PBE+U run on Li5Cu2Ni5O12 (lithium copper nickel oxide) (C2, monoclinic) finished: a-axis lattice constant = 5.226 Å, lattice parameter b = 8.657 Å, length of lattice vector c = 9.657 Å, conventional-cell β = 97.40 °
PBEsol run on SnGe (tin germanide) (R3m, rhombohedral), (0001) plane strained biaxially by +0.8% finished: a-axis lattice constant = 4.352 Å, length of lattice vector c = 53.08 Å, theoretical density = 5.474 g/cm^3, mean NN distance = 2.604 Å, min. Ge–1NN distance = 2.465 Å, longest Ge bond length in the first coordination shell = 2.662 Å
PBEsol run on BaGdSi4 (barium gadolinium silicide) (Immm, orthorhombic) finished: a-axis lattice constant = 3.910 Å, lattice parameter b = 7.407 Å, length of lattice vector c = 9.013 Å, theoretical density = 5.178 g/cm^3, mean NN distance = 2.645 Å, min. Gd–1NN distance = 3.101 Å
PBE run on MnCo7 intermetallic (P4/mmm, tetragonal), (110) plane strained biaxially by -1% finished: a-axis lattice constant = 5.681 Å, length of lattice vector c = 2.762 Å, theoretical density = 8.708 g/cm^3, mean NN distance = 2.421 Å, min. Co–1NN distance = 2.415 Å, longest Co bond length in the first coordination shell = 2.460 Å
r²SCAN run on Mo3P (molybdenum phosphide) (I-42m, tetragonal), (001) plane strained biaxially by -2.4% finished: a-axis lattice constant = 9.570 Å, length of lattice vector c = 4.934 Å, theoretical density = 9.373 g/cm^3, mean NN distance = 2.429 Å, min. P–1NN distance = 2.400 Å, longest P bond length in the first coordination shell = 2.539 Å [measured: unstrained Mo3P (I-42m): a = 9.793, c = 4.825 Å (173 K, diffraction); unstrained Mo3P (α-V3S type, I-42m): density = 9.07 g/cm³ (298 K)]
PBEsol run on WMoO6 (tungsten molybdenum oxide), nanosheet finished: a-axis lattice constant = 3.706 Å, lattice parameter b = 3.804 Å, mean NN distance = 1.779 Å, distance between the outermost atomic planes = 6.331 Å, min. W–1NN distance = 1.697 Å, longest W bond length in the first coordination shell = 1.997 Å
PBE+D3(BJ) run on W3MoS4Se4 (Pmm2) finished: a-axis lattice constant = 3.213 Å, lattice parameter b = 12.46 Å, length of lattice vector c = 5.565 Å, theoretical density = 8.137 g/cm^3, mean NN distance = 2.469 Å, min. W–1NN distance = 2.420 Å
PBEsol run on Ga2AlPAs2 (C2), +2.25% biaxial strain in the (001) plane finished: a-axis lattice constant = 5.721 Å, lattice parameter b = 17.15 Å, length of lattice vector c = 5.473 Å, theoretical density = 4.296 g/cm^3, mean NN distance = 2.415 Å, min. As–1NN distance = 2.462 Å
PBE run on KTlBr2 (P-3m1) finished: a-axis lattice constant = 4.660 Å, length of lattice vector c = 8.137 Å, theoretical density = 4.377 g/cm^3, mean NN distance = 3.361 Å
PBE+D3(BJ) run on WVS3Se (P3m1, trigonal) finished: a-axis lattice constant = 3.177 Å, length of lattice vector c = 12.10 Å, theoretical density = 6.434 g/cm^3, mean NN distance = 2.393 Å
r²SCAN run on InPO4 (Pnma, orthorhombic), -2.4% strain applied along the [010] axis finished: a-axis lattice constant = 8.989 Å, lattice parameter b = 6.761 Å, length of lattice vector c = 4.853 Å, theoretical density = 4.725 g/cm^3, mean NN distance = 1.621 Å, min. In–1NN distance = 2.066 Å [measured: unstrained InPO4 (Cmcm): density = 4.9 g/cm³]
PBEsol run on CoRhAs (cobalt rhodium arsenide) (P-62m, hexagonal), under an applied pressure of 4 GPa finished: a-axis lattice constant = 6.257 Å, length of lattice vector c = 3.483 Å, theoretical density = 9.987 g/cm^3, mean NN distance = 2.380 Å, min. As–1NN distance = 2.326 Å, longest As bond length in the first coordination shell = 2.596 Å
PBEsol run on Hf3WO8 (hafnium tungsten oxide) (Pmmm, orthorhombic), (001) plane strained biaxially by +3% finished: a-axis lattice constant = 3.644 Å, lattice parameter b = 5.108 Å, length of lattice vector c = 6.879 Å, theoretical density = 10.99 g/cm^3, mean NN distance = 2.154 Å, min. O–1NN distance = 2.138 Å
PBE+D3(BJ) run on SnSSe (C2/m, monoclinic) finished: a-axis lattice constant = 13.47 Å, lattice parameter b = 3.759 Å, length of lattice vector c = 6.492 Å, theoretical density = 5.285 g/cm^3, mean NN distance = 2.628 Å, conventional-cell β = 118.6 °
PBE run on Ag3CuCl2Br2 (R-3m, rhombohedral), under an applied pressure of 1 GPa finished: a-axis lattice constant = 3.902 Å, length of lattice vector c = 39.20 Å, theoretical density = 5.953 g/cm^3, mean NN distance = 2.754 Å, min. Ag–1NN distance = 2.807 Å, longest Ag bond length in the first coordination shell = 2.876 Å
rev-vdW-DF2 run on NbMo3S8 (niobium molybdenum sulfide) (P-6m2, hexagonal) finished: a-axis lattice constant = 3.206 Å, length of lattice vector c = 24.48 Å, theoretical density = 4.858 g/cm^3, mean NN distance = 2.426 Å
PBE run on RuIr intermetallic (P-6m2, hexagonal), (0001) plane strained biaxially by -3.6% finished: a-axis lattice constant = 2.637 Å, length of lattice vector c = 4.461 Å, theoretical density = 18.12 g/cm^3, mean NN distance = 2.637 Å, min. Ru–1NN distance = 2.637 Å, longest Ru bond length in the first coordination shell = 2.701 Å
PBE+U run on Eu5NiPb3 intermetallic (P63/mcm, hexagonal) finished: a-axis lattice constant = 10.03 Å, length of lattice vector c = 6.915 Å
r²SCAN run on C15 ZrZn2 (Fd-3m, cubic), under an applied pressure of 6 GPa finished: a-axis lattice constant = 7.230 Å, theoretical density = 7.803 g/cm^3, mean NN distance = 2.703 Å, min. Zn–1NN distance = 2.556 Å, longest Zn bond length in the first coordination shell = 2.556 Å, volumetric strain = -4.627 % [measured: ZrZn2 (cubic, Fd-3m) at ambient pressure: a = 7.39 Å, density = 7.16 g/cm³]
PBE run on Ag2InGaS4 (silver indium gallium sulfide) (I-4, tetragonal), under an applied pressure of 1 GPa finished: a-axis lattice constant = 5.818 Å, length of lattice vector c = 11.01 Å, theoretical density = 4.711 g/cm^3, mean NN distance = 2.394 Å, min. In–1NN distance = 2.498 Å, longest In bond length in the first coordination shell = 2.498 Å
r²SCAN run on Nb2SnO6 (P-3m1) finished: a-axis lattice constant = 3.623 Å, length of lattice vector c = 9.058 Å, theoretical density = 6.460 g/cm^3, mean NN distance = 2.062 Å, min. Sn–1NN distance = 2.412 Å, longest Sn bond length in the first coordination shell = 2.412 Å
PBEsol run on CoTe (cobalt telluride) (P63/mmc, hexagonal), under an applied pressure of 1 GPa finished: a-axis lattice constant = 3.843 Å, length of lattice vector c = 5.188 Å, theoretical density = 9.336 g/cm^3, mean NN distance = 2.570 Å, mean distance d_avg of the 8 nearest atoms from the Co site = 2.576 Å [measured: CoTe (B8, P63/mmc) at ambient pressure: density = 8.77 g/cm³; CoTe (NiAs type, P63/mmc) at ambient pressure: a = 3.886, c = 5.36 Å]
PBE run on B2 YZn (Pm-3m), at 2 GPa finished: a-axis lattice constant = 3.541 Å, theoretical density = 5.768 g/cm^3, mean NN distance = 3.067 Å, min. Zn–1NN distance = 3.067 Å, longest Zn bond length in the first coordination shell = 3.067 Å, volumetric strain = -3.039 % [measured: YZn (CsCl type, Pm-3m) at ambient pressure: a = 3.577 Å (298 K)]
PBEsol run on Ba2LaNbO6 (C2/m), -2.4% biaxial strain in the (001) plane finished: a-axis lattice constant = 10.18 Å, lattice parameter b = 5.895 Å, length of lattice vector c = 6.180 Å, theoretical density = 6.474 g/cm^3, mean NN distance = 2.166 Å, min. Ba–1NN distance = 2.678 Å